Simulation summary

ordered Hf0.5Ti1.5Pd (P4mm), (110) face, film 4.4 angstroms in thickness / HSE06 / calculated band gap 0.0 eV
CuY6Se3S2 (C2/m), (010) face, film 5.9 angstroms in thickness / HSE06 / calculated band gap 0.0 eV
ordered Hg0.5Zn0.5S0.75Te0.25 (P3m1), (11-20) face, film 4.0 angstroms in thickness / HSE06 / calculated band gap 2.9 eV
CaLaS2 (P4/mmm), (110) surface, 8.6 Å film / HISS+SOC / calculated band gap 0.0 eV
Ni3PdCo (Cm), (010) face, film 3.8 angstroms in thickness / HSE06 / calculated band gap 0.0 eV
NbW4S10 (Cm), sheet, 2 layers / HSE06+D3(BJ) / calculated band gap 0.0 eV
Al8Ag (I4/mmm), (001) face, film 8.0 angstroms in thickness / HSE06 / calculated band gap 0.0 eV
Sn2Cu, (001) thin film, about 12 Å thick, with aluminum in place of the outermost tin / HSE06 / calculated band gap 0.0 eV
Ga2Fe3 (R-3m), (10-11) face, film 12.5 angstroms in thickness / r²SCAN / calculated band gap 0.0 eV
ordered In0.2Ga0.8N (P1) / PBE0 / calculated band gap 2.9 eV; vs measured: In0.2Ga0.8N (alloy, P63mc): band gap 2.58 eV (film, 51 nm, band-edge photoluminescence peak)
Ga3RhY2, (10-10) thin film, thickness: approx. 14 Å, indexing: ordered cell / HSE06 / calculated band gap 0.0 eV
In3Pt2RhLa3 (P-62m), (10-10) face, film 19.9 angstroms in thickness / r²SCAN+SOC / calculated band gap 0.0 eV
hcp Sn (P63/mmc) / HSE03+SOC / calculated band gap 0.0 eV; vs measured: Sn (α): band gap 0.0 eV (0 K, direct)
Ag8Cr (I4/mmm), (001) face, film 4.1 angstroms in thickness / r²SCAN / calculated band gap 0.0 eV
Sn2Cr (Fddd) / TASK (remark: not the ground state) / calculated band gap 0.0 eV
ordered CaGa1.5Al0.5, (010) thin film, about 9 Å thick, orientation given in the ordered crystal's axes, with zinc in place of the outermost aluminum / HSE06 / calculated band gap 0.0 eV
VK2Br6 (C2/m) / HISS / calculated band gap 2.4 eV
ordered RhZn2Ge0.5Si0.5 (P-6m2), (11-20) face, film 6.1 angstroms in thickness / HSE06 / calculated band gap 0.0 eV
TaGeSb (P4/nmm), (100) face, film 7.4 angstroms in thickness / HSE06 / calculated band gap 0.0 eV
NbZr5C6 (C2/m), (010) face, film 9.8 angstroms in thickness / HSE06 / calculated band gap 0.0 eV
CuCoTi2 (P4mm), (110) face, film 4.3 angstroms in thickness / r²SCAN+rVV10 / calculated band gap 0.0 eV
PtSrBaSi (R3m) / r²SCAN+SOC / calculated band gap 0.0 eV
FrSnTe3 (P-1), (001) surface, 7.1 Å film / HSEsol / calculated band gap 0.7 eV
double perovskite CoCa2TeO6 / HSE06 / calculated band gap 3.6 eV
InSrN, (100) thin film, about 10 Å thick, orientation given in the ordered crystal's axes, with lithium in place of the outermost indium / HSE06 (remark: doubtful: the run may have ended in a false, metastable or unconverged electronic or spin state) / calculated band gap 0.0 eV
Hf3Fe2In (P4/mmm), (101) surface, 11.7 Å film / PBEsol+DMFT / calculated band gap 0.0 eV
Ir3Ru2NiBa3Sb5As (P1) / r²SCAN+rVV10 / calculated band gap 0.0 eV
Ga3AgBa (I4mm), (100) face, film 9.0 angstroms in thickness / BEEF-vdW / calculated band gap 0.0 eV
Al6WTa (Cmmm) / WC / calculated band gap 0.0 eV
TlSe-type InKS2, (101) face, film 12.6 angstroms in thickness / HSE06 / calculated band gap 3.2 eV
BaIrSbO6 (P312), (11-20) surface, 8.0 Å film / HISS (remark: doubtful: the gap is so narrow that the bands may be crossed or inverted) / calculated band gap 0.1 eV
AgAu3Hg4Se4 (P-1) / r²SCANh / calculated band gap 0.9 eV